First-principles data

The (111) face of antifluorite Li<sub>2</sub>Se (space group Fm-3m) (thickness t = 13.7 Å) was studied in PBE0@PBE, where its valence band maximum below the vacuum level equals 5.5 eV.
The (10-10) face of wurtzite GaAs (thickness t = 3.4 Å) was studied in r²SCAN, where its valence band maximum below the vacuum level equals 5.5 eV. In experiments on GaAs (F-43m), the ionisation energy is 5.56 eV.
Within GGA-PBEsol, the (11-20) face of trigonal ordered Mg<sub>0.25</sub>Cd<sub>0.25</sub>Zn<sub>0.5</sub>S (space group P3m1) (thickness t = 5.9 Å) is found to have a valence band maximum below the vacuum level of 6.1 eV.
Within vdW-DF, the (100) face of orthorhombic ordered SnS<sub>0.5</sub>Se<sub>0.5</sub> (space group Pmn2<sub>1</sub>) (thickness t = 6.2 Å) is found to have a valence band maximum below the vacuum level of 5.2 eV.
Within GGA-PBE, an isolated sheet of monoclinic NbNaCl<sub>6</sub> (space group P2<sub>1</sub>/c) (2L) is found to have a valence band maximum below the vacuum level of 7.6 eV.
Within PBE+rVV10L, a sheet of Hf2ZrS4Te2 is found to have a valence band maximum below the vacuum level of 5.6 eV.
Within optB88-vdW, an isolated sheet of hexagonal ordered In<sub>0.5</sub>Ga<sub>0.5</sub>Se (space group P6<sub>3</sub>mc) (3L) (remark: doubtful) is found to have a valence band maximum below the vacuum level of 5.4 eV.
The (110) face of rocksalt LiI (thickness t = 4.2 Å) was studied in LDA, where its valence band maximum below the vacuum level equals 6.1 eV. As measured, LiI (Fm-3m) has an ionisation energy of 7.3 eV (photoemission threshold).
An isolated sheet of monoclinic ordered Hf<sub>0.5</sub>Zr<sub>0.25</sub>Ti<sub>0.25</sub>S<sub>2</sub> (space group P2/m) (1L) was studied in r2SCAN+D3(BJ), where its valence band maximum below the vacuum level equals 6.6 eV.
The (100) face of tetragonal ZnNaSb (space group P4/nmm) (thickness t = 4.4 Å) was studied in GGA-PBEsol, where its valence band maximum below the vacuum level equals 3.3 eV.
Within PBE+D3, the (10-10) face of trigonal GaAl<sub>5</sub>N<sub>6</sub> (space group P31m) (thickness t = 4.7 Å) is found to have a valence band maximum below the vacuum level of 5.4 eV.
A sheet of GeBi2Te4 (space group R-3m) (1 layer) was studied in HSE, where its valence band maximum below the vacuum level equals 5.5 eV.
Within GGA-PBE, a (11-20) thin film of ordered Ba<sub>0.5</sub>Sr<sub>0.5</sub>O (~8 Å thick ({110} of the parent cubic lattice)) is found to have a valence band maximum below the vacuum level of 2.9 eV.
The (110) face of cubic GaP (thickness t = 3.9 Å) was studied in r2SCAN+rVV10, where its valence band maximum below the vacuum level equals 5.8 eV. In experiments on it, the ionisation energy is 6.01 eV ((110) face).
An isolated sheet of hexagonal BN (space group P-6m2) (3L) was studied in LDA, where its valence band maximum below the vacuum level equals 6.0 eV.
Within r2SCAN+D3(BJ), an isolated sheet of orthorhombic GaTeCl (space group Pnnm) (2L) is found to have a valence band maximum below the vacuum level of 6.8 eV.